Calculated properties

ordered Mg0.5Zn0.5B2C2 (P2/m) was studied in HSE06, where its net spin moment equals 0.00 μB per atom.
MnPaF7 (Imma) was studied in r2SCAN+U, where its largest atom-resolved magnetic moment equals 4.12 Bohr magnetons, its J_s equals 0.00 T and its min(E_non-FM) − E_FM equals -12 meV per magnetic atom.
Within r2SCAN, BaMn4GeAs2 (P4/mmm) is found to have a ρ_calc of 5.65 g/cm³, an E_hull (compound itself excluded from the hull) of 17 meV per atom and an E_coh of 3.74 eV atom⁻¹.
CrF2 (P2_1/c) was studied in HSE06, where its net spin moment equals 0.00 μB per atom.
Ba2MnI2F4 (I4/mmm) was studied in r2SCAN+rVV10, where its net spin moment equals 0.00 μB per atom.
K3Zn2F7 (I4/mmm) was studied in r2SCAN+rVV10, where its E_form equals -2.90 eV atom⁻¹.
Within HSE06, RbNaCdTe2 (I-4m2) is found to have a calculated bandgap of 1.85 eV.
Within LAK, Ga3IrSe3 (Cm) is found to have a calculated difference between the direct and fundamental band gaps (LAK) of 0.29 eV.
Within r2SCAN, Cs3K2Os2O11 (P1) (remark: the magnetic order is undecided) is found to have a net spin moment of 0.06 μB per atom.
Within r2SCAN, Rb2CuSb (Cmcm) is found to have a net spin moment of 0.00 μB per atom.
Within r2SCAN, CaAlO(BO3) (Pnma) is found to have a net spin moment of 0.00 μB per atom.
Within r2SCAN, RbLi2F3 (Cmcm) is found to have a mean atomic volume of 14.5 Å3/atom.
Measurements on Cu2MnIn (Fm-3m) find a saturation moment per atom of 1 μB (moment per Mn). L21 Cu2MnIn was studied in r2SCAN, where its net spin moment equals 1.00 μB per atom.
Measurements on Ag3PO4 (P-43n) find a density of 6.37 g/cm³. Ag3PO4 (P6_3mc) was studied in r2SCAN, where its ρ_calc equals 6.25 g/cm³ and its E_coh equals 4.14 eV atom⁻¹.
AgRhSe2 (R-3m) was studied in HSE06, where its calculated minimum direct band gap equals 1.25 eV.
Within r2SCAN+rVV10, CsCu2I3 (I-4) is found to have a net spin moment of 0.00 μB per atom.
Within r2SCAN+U, BeMnCl4 (Pc) is found to have a net spin moment of 0.00 μB per atom.
Lu3SnC (Pm-3m) was studied in r2SCAN, where its mean atomic volume equals 21.1 Å3/atom.
Experiment gives BN (P63mc) a formation enthalpy of -262 kJ/mol (w-BN (wurtzitic), 298 K, derived from measured w-BN to h-BN transformation enthalpy, differential scanning calorimetry). w-BN was studied in HSE06, where its E_form equals -1.27 eV atom⁻¹.
Within HSE06, ordered Ba2NI0.2Br0.8 (R-3m) is found to have a calculated bandgap of 1.91 eV.
K8Ni2Mo3O16 (P1) was studied in r2SCAN+U, where its E_form equals -1.90 eV atom⁻¹.
In the lab, LiTl2LuCl6 (phase not stated) shows a density of 5.06 g/cm³ (single crystal, 1% Ce-doped). LiTl2LuCl6 (Fm-3m) was studied in r2SCAN, where its ρ_calc equals 5.07 g/cm³, its E_hull (compound itself excluded from the hull) equals 7 meV per atom and its E_coh equals 3.73 eV atom⁻¹.
Rb4Fe3Cl12 (I4/mmm) was studied in r2SCAN+U+rVV10, where its net spin moment equals 0.00 μB per atom.
Within r2SCAN, CsTaSe3 (P6_3mc) is found to have an E_form of -1.18 eV atom⁻¹.